DFT results

Within PBEsol, rutile RuO2 (at 6 GPa) is found to have a bulk resistivity at room temperature of 37.4 uOhm cm. Experimentally, RuO2 (rutile, P42/mnm) at ambient pressure has a resistivity of 35.2 μΩ cm (300 K).
Within r2SCAN, Ag (+0.75% biaxial strain in the (001) plane) (remark: doubtful: the k-mesh, or the interpolation on it, may be too coarse) is found to have a bulk resistivity at room temperature of 1.8 uOhm cm. Measurements on unstrained Ag (Fm-3m) find a resistivity of 1.59 μΩ cm (bulk).
Within PBEsol, body-centered cubic Rb is found to have a bulk resistivity at room temperature of 13.7 uOhm cm. In experiments on it, the resistivity is 12.5 μΩ cm (bcc, 293 K).
cubic NbC (at 6 GPa) was studied in PBEsol, where its bulk resistivity at room temperature equals 16.2 uOhm cm. As measured, NbC (cubic (A1), Fm-3m) at ambient pressure has a resistivity of 35 μΩ cm.
cubic LaH2 (-0.5% biaxial strain in the (001) plane) was studied in PBEsol, where its bulk resistivity at room temperature equals 16.2 uOhm cm. Experimentally, unstrained LaH2 (Fm-3m) has a resistivity of 30 μΩ cm (295 K).
Within PBEsol, LuAuGe [P63mc] (at 12 GPa) (remark: doubtful) is found to have a bulk resistivity at room temperature of 51.4 uOhm cm. When LuAuGe (P63mc) at ambient pressure is measured, the resistivity is 90 μΩ cm (polycrystal, 300 K).
Within r2SCAN, HfMoN2 [P-6m2] (remark: doubtful) is found to have a bulk resistivity at room temperature of 137.6 uOhm cm.
Within PBEsol, TaNb2CN2 [P-6m2] is found to have a bulk resistivity at room temperature of 17.7 uOhm cm.
RhPtRuAl3 [P4mm] was studied in PBEsol, where its bulk resistivity at room temperature equals 9.0 uOhm cm.
Within PBEsol, B1 TaC (+1.6% biaxial strain in the (001) plane, other dimensions held) is found to have a bulk resistivity at room temperature of 18.5 uOhm cm. As measured, unstrained TaC (cubic (A1), Fm-3m) has a resistivity of 25 μΩ cm.
rock-salt ScS [Fm-3m] (+2.25% uniaxial strain along [110], other dimensions held) was studied in PBEsol, where its bulk resistivity at room temperature equals 34.8 uOhm cm. Experimentally, unstrained ScS (Fm-3m) has a resistivity of 20 μΩ cm (300 K).
Within r2SCAN, hcp Re [P63/mmc] (+1.2% biaxial strain in the (0001) plane) is found to have a bulk resistivity at room temperature of 20.2 uOhm cm. As measured, unstrained Re (P63/mmc) has a resistivity of 19.3 μΩ cm (293 K, handbook value).
Within PBEsol, β-LiAl [Fd-3m] (remark: doubtful) is found to have a bulk resistivity at room temperature of 34.8 uOhm cm. As measured, LiAl (Fd-3m) has a resistivity of 10 μΩ cm (NaTl type, approximate value).
Within PBEsol, Ta2WCu [P4/mmm] is found to have a bulk resistivity at room temperature of 27.9 uOhm cm.
D022-TiGa3 [I4/mmm] was studied in PBEsol, where its bulk resistivity at room temperature equals 11.7 uOhm cm.
Within PBEsol, AlB2-type ZrB2 [P6/mmm] (-2.4% biaxial strain in the (11-20) plane) is found to have a bulk resistivity at room temperature of 4.3 uOhm cm. When unstrained ZrB2 (hexagonal, P6/mmm) is measured, the resistivity is 9.2 μΩ cm.